Calculated properties

With PET-MAD-S 1.6 (machine-learned potential), we obtain for Nb<sub>2</sub>Mo<sub>2</sub>CN<sub>3</sub> [P2/m] a formation energy of -0.74 eV per atom.
Calculations on Hg1 Mg2 S1 Se1 Te1 [Cm, monoclinic] with LDA (remark: doubtful: it includes the strain energy of another functional's geometry) yield a formation energy of -0.88 eV per atom.
Calculations on Ti<sub>2</sub>SbTe<sub>2</sub> [R-3m] with LDA (remark: doubtful: it includes the strain energy of another functional's geometry) yield a formation energy of -0.58 eV per atom.
With r²SCAN+SOC, we obtain for Mo<sub>2</sub>CSi [P-6m2] a formation energy of -0.10 eV per atom.
Calculations on Pb5STeSe3 [Imm2] with HSE yield a formation energy of -0.55 eV per atom.
Calculations on Cs<sub>3</sub>RbC<sub>4</sub>O<sub>4</sub> [Amm2] with MACE-MPA-0 (machine-learned potential) yield a formation energy of -0.92 eV per atom.
With r²SCAN, we obtain for TiMo<sub>2</sub> [I4/mmm] a formation energy of -0.16 eV per atom.
Calculations on CdHgZn<sub>2</sub>TeSe<sub>3</sub> [Pm] with PET-MAD-S 1.6 (machine-learned potential) yield a formation energy of -0.59 eV per atom.
With WC, we obtain for Ca<sub>3</sub>Cu<sub>2</sub>O<sub>5</sub> [Immm] (remark: doubtful: it includes the strain energy of another functional's geometry) a formation energy of -2.19 eV per atom.
Calculations on Hf<sub>3</sub>ZrCN<sub>2</sub> [R3m] with HSE (remark: doubtful: it includes the strain energy of another functional's geometry) yield a formation energy of -1.33 eV per atom.
Calculations on Ca<sub>3</sub>PdIn<sub>3</sub>Ge<sub>2</sub> [P-62m] with GAM (remark: doubtful: it includes the strain energy of another functional's geometry) yield a formation energy of -0.27 eV per atom.
With SevenNet-l3i5 (machine-learned potential), we obtain for TiSi2-type RuAl<sub>2</sub> a formation energy of -0.74 eV per atom.
With vdW-DF-cx, we obtain for Sc<sub>4</sub>TeSe [Cmcm] (remark: doubtful: it includes the strain energy of another functional's geometry) a formation energy of -0.92 eV per atom.
With LDA, we obtain for In<sub>3</sub>Ga<sub>2</sub>P<sub>5</sub> [I-4m2] (remark: doubtful: it includes the strain energy of another functional's geometry) a formation energy of -0.27 eV per atom.
With PET-MAD-S 1.6 (machine-learned potential), we obtain for GePbC [P-3m1] a formation energy of 0.82 eV per atom.
With r²SCAN+rVV10, we obtain for Rb<sub>2</sub>ZrBr<sub>6</sub> [Fm-3m] a formation energy of -2.07 eV per atom.
With HSE, we obtain for Sc2As [P-62m] (remark: doubtful: it includes the strain energy of another functional's geometry) a formation energy of -1.09 eV per atom.
With r²SCAN, we obtain for La<sub>5</sub>Si<sub>2</sub>O<sub>12</sub> [C2/m] a formation energy of -3.31 eV per atom.
Calculations on Zn2SSe [Pmn21] with LDA yield a formation energy of -0.78 eV per atom.
With r²SCAN, we obtain for InAl<sub>2</sub>P<sub>2</sub>Sb [Imm2] a formation energy of -0.44 eV per atom.
With LAK, we obtain for TaTi2Mo5 [P42/mmc] (remark: doubtful: it includes the strain energy of another functional's geometry) a formation energy of -0.04 eV per atom.
Calculations on Nb2Rh [I4/mcm] with HSE (remark: doubtful: it includes the strain energy of another functional's geometry) yield a formation energy of -0.37 eV per atom.
With MS1, we obtain for Mg<sub>4</sub>Pd<sub>2</sub>Ag<sub>3</sub> [P-3m1] (remark: doubtful: it includes the strain energy of another functional's geometry) a formation energy of -0.45 eV per atom.
With GGA-PBEsol, we obtain for Ti<sub>3</sub>Ir<sub>2</sub>Zn<sub>3</sub> [P-62m] a formation energy of -0.50 eV per atom.
With r²SCAN, we obtain for Hf3ZrTi2Ni2 [I4mm] a formation energy of -0.18 eV per atom.
With r²SCAN, we obtain for A15 Nb<sub>3</sub>Sn [Pm-3n] a formation energy of -0.23 eV per atom. In experiments on NbSn0.3333 (alloy, Pm-3n), the formation enthalpy is -21.59 kJ/mol (298 K, Knudsen effusion mass spectrometry at high temperature).
Calculations on Mg<sub>2</sub>Hg<sub>2</sub>Pb<sub>3</sub>GeAs<sub>8</sub> [C2] with GGA-PBEsol yield a formation energy of 0.01 eV per atom.
Calculations on a sheet of NbPtS2Se2 [Pm] (1 layer) with r²SCAN+D3(BJ)+SOC (remark: doubtful: it includes the strain energy of another functional's geometry) yield a formation energy of -0.59 eV per atom.
With SCAN+rVV10, we obtain for PdPtF8 [Imm2] a formation energy of -1.46 eV per atom.
With HSE, we obtain for ZnWN<sub>2</sub> [P6<sub>3</sub>mc] (remark: doubtful: it includes the strain energy of another functional's geometry) a formation energy of -0.34 eV per atom.
With r²SCAN, we obtain for Cd4HgS4Se [Cm] a formation energy of -0.69 eV per atom.
Calculations on Sr<sub>5</sub>Ca<sub>3</sub>Ni<sub>4</sub> [P1] with GGA-PBEsol yield a formation energy of -0.05 eV per atom.